First-principles data

## Zr₂CaBaO₆ (#123)
B3LYP results
calculated direct gap E_g,dir: 5.479 eV

## CaHgOS (P63mc), +1.6% biaxial strain in the (0001) plane
mBJ results
calculated direct gap E_g,dir: 2.083 eV

## rutile-type cobalt(II) fluoride
r²SCAN results
mean atomic volume: 11.5 Å³ per atom
lab value: volume 11.68 Å³/atom (293 K, diffraction)

## InHF₂ (#123)
GGA-PBEsol results
hole effective mass (harmonic mean over directions): 0.571 m_0